First-principles data

Au (Im$\bar{3}$m) by r²SCAN => mass density 18.56 g/cc, formation energy ΔE$_{cp}$ relative to the most competing phases 20 meV/atom, cohesion energy 3.40 eV atom⁻¹, D(E$_{F}$) 0.27 per eV per atom; vs observed: Au (Fm-3m): cohesive energy = 3.83 eV per atom (with the zero-point energy taken out); Au (native gold, Fm-3m): density = 19.3 g/cm³
Mo$_{3}$N$_{4}$ (Pnnm) by r²SCAN => mass density 7.52 g/cc, formation energy ΔE$_{cp}$ relative to the most competing phases 13 meV/atom, cohesion energy 5.70 eV atom⁻¹, D(E$_{F}$) 0.03 per eV per atom
BeZn$_{3}$Al$_{4}$Sb$_{4}$Te$_{4}$ (R3m) by r²SCAN+rVV10 => mass density 4.86 g/cc, formation energy ΔE$_{cp}$ relative to the most competing phases 25 meV/atom, cohesion energy 3.17 eV atom⁻¹
MnP-type IrSi (Pnma) by r²SCAN => mass density 12.95 g/cc, cohesion energy 6.63 eV atom⁻¹, D(E$_{F}$) 0.349 per eV per atom; vs observed: density = 13.067 g/cm³ (MnP type, X-ray density)
MgAl2S4 (Imma) by r²SCAN => mass density 2.63 g/cc, formation energy ΔE$_{cp}$ relative to the most competing phases 45 meV/atom, cohesion energy 4.31 eV atom⁻¹
isoferroplatinum (FePt$_{3}$) by r²SCAN => mass density 18.17 g/cc, formation energy ΔE$_{cp}$ relative to the most competing phases -32 meV/atom, cohesion energy 5.73 eV atom⁻¹, D(E$_{F}$) 0.73 per eV per atom; vs observed: density = 18.42 g/cm³ (isoferroplatinum, calculated from X-ray cell)
Bi$_{4}$Sb$_{2}$O$_{9}$ (Aem2) by r²SCAN+rVV10 => mass density 8.21 g/cc, formation energy ΔE$_{cp}$ relative to the most competing phases 121 meV/atom, cohesion energy 4.07 eV atom⁻¹
Cs3MnH5 (I4/mcm) by r²SCAN => mass density 3.49 g/cc, formation energy ΔE$_{cp}$ relative to the most competing phases -28 meV/atom, cohesion energy 2.14 eV atom⁻¹
Be$_{3}$Sn$_{2}$P$_{4}$Se (P1) by r²SCAN => mass density 3.99 g/cc, formation energy ΔE$_{cp}$ relative to the most competing phases 43 meV/atom, cohesion energy 3.78 eV atom⁻¹
La$_{2}$PtP$_{2}$ (Pnma) by r²SCAN => mass density 7.30 g/cc, formation energy ΔE$_{cp}$ relative to the most competing phases 110 meV/atom, cohesion energy 5.62 eV atom⁻¹, D(E$_{F}$) 0.08 per eV per atom
Ga2SbP (I-42d) by r²SCAN => mass density 5.03 g/cc, formation energy ΔE$_{cp}$ relative to the most competing phases 37 meV/atom, cohesion energy 3.25 eV atom⁻¹
SnSb$_{4}$As$_{3}$ (Pm) by r²SCAN => mass density 6.16 g/cc, formation energy ΔE$_{cp}$ relative to the most competing phases 18 meV/atom, cohesion energy 2.76 eV atom⁻¹, D(E$_{F}$) 0.21 per eV per atom
K$_{2}$WMo$_{2}$ReO$_{12}$ (R$\bar{3}$m) by r²SCAN => mass density 6.07 g/cc, formation energy ΔE$_{cp}$ relative to the most competing phases 28 meV/atom, cohesion energy 5.60 eV atom⁻¹, D(E$_{F}$) 0.13 per eV per atom
Tl2O (P63mc) by rev-vdW-DF2 => mass density 10.00 g/cc, formation energy ΔE$_{cp}$ relative to the most competing phases -86 meV/atom; vs observed: Tl2O (R-3m): density = 10.45 g/cm³
Y$_{3}$Ni$_{2}$Be$_{2}$Si$_{4}$ (Immm) by r²SCAN => mass density 4.80 g/cc, formation energy ΔE$_{cp}$ relative to the most competing phases 26 meV/atom, cohesion energy 5.12 eV atom⁻¹, D(E$_{F}$) 0.43 per eV per atom
Cs$_{5}$Tl$_{3}$Ni$_{8}$Cr$_{12}$O$_{48}$ (R3) by r²SCAN+U => mass density 4.68 g/cc, formation energy ΔE$_{cp}$ relative to the most competing phases 0 meV/atom
MgTi$_{2}$Ta$_{2}$N$_{6}$ (C2/m) by r²SCAN => mass density 8.08 g/cc, cohesion energy 6.53 eV atom⁻¹, D(E$_{F}$) 0.234 per eV per atom
SrAl$_{2}$O(BO$_{3}$)$_{2}$ (P$\bar{6}$) by r²SCAN => mass density 2.73 g/cc, formation energy ΔE$_{cp}$ relative to the most competing phases 24 meV/atom, cohesion energy 6.50 eV atom⁻¹
CsKSb (P63/mmc) by r²SCAN+rVV10 => mass density 4.00 g/cc, formation energy ΔE$_{cp}$ relative to the most competing phases 26 meV/atom, cohesion energy 2.08 eV atom⁻¹
Pr$_{3}$HfAs$_{2}$F$_{7}$ (P$\bar{3}$m1) by r²SCAN => mass density 7.05 g/cc, formation energy ΔE$_{cp}$ relative to the most competing phases 28 meV/atom
MgNb$_{3}$O$_{8}$ (P1) by r²SCAN => mass density 5.22 g/cc, formation energy ΔE$_{cp}$ relative to the most competing phases 35 meV/atom, cohesion energy 6.53 eV atom⁻¹
K$_{4}$BaCu$_{2}$O$_{4}$ (P4$_{1}$2$_{1}$2), non-spin-polarized by r²SCAN+U => mass density 3.42 g/cc
Ti4ZnB6 (P-6m2) by r²SCAN => mass density 4.82 g/cc, formation energy ΔE$_{cp}$ relative to the most competing phases 47 meV/atom, cohesion energy 6.13 eV atom⁻¹, D(E$_{F}$) 0.21 per eV per atom
CO$_{2}$ (R$\bar{3}$m) by rev-vdW-DF2 => mass density 1.63 g/cc, formation energy ΔE$_{cp}$ relative to the most competing phases 12 meV/atom; vs observed: CO2 (solid, Pa-3): density = 1.56 g/cm³ (solid)
K2Pb3ThF12 (P-6) by r²SCAN => mass density 6.80 g/cc, formation energy ΔE$_{cp}$ relative to the most competing phases -4 meV/atom, cohesion energy 4.71 eV atom⁻¹
In$_{8}$AsP$_{7}$ (F$\bar{4}$3m) by r²SCAN+rVV10 => mass density 4.87 g/cc, formation energy ΔE$_{cp}$ relative to the most competing phases 2 meV/atom, cohesion energy 3.42 eV atom⁻¹
PtGeTe (P213) by optB86b-vdW => mass density 10.46 g/cc, formation energy ΔE$_{cp}$ relative to the most competing phases 17 meV/atom
Mn2TiO6 (Pnnm) by r²SCAN+U => mass density 4.85 g/cc, formation energy ΔE$_{cp}$ relative to the most competing phases 8 meV/atom
GdRuBe$_{2}$B$_{2}$ (Pbam) by r²SCAN => mass density 7.29 g/cc, formation energy ΔE$_{cp}$ relative to the most competing phases 180 meV/atom, cohesion energy 5.38 eV atom⁻¹, D(E$_{F}$) 0.29 per eV per atom
AlSiS$_{3}$ (R$\bar{3}$) by r²SCAN+rVV10 => mass density 2.61 g/cc, formation energy ΔE$_{cp}$ relative to the most competing phases 40 meV/atom, cohesion energy 4.48 eV atom⁻¹
NdZnSi (P$\bar{6}$m2) by r²SCAN => mass density 6.19 g/cc, formation energy ΔE$_{cp}$ relative to the most competing phases -42 meV/atom, D(E$_{F}$) 0.47 per eV per atom
CdZn$_{3}$B$_{6}$O$_{13}$ (R3m) by r²SCAN => mass density 4.49 g/cc, formation energy ΔE$_{cp}$ relative to the most competing phases 10 meV/atom, cohesion energy 5.68 eV atom⁻¹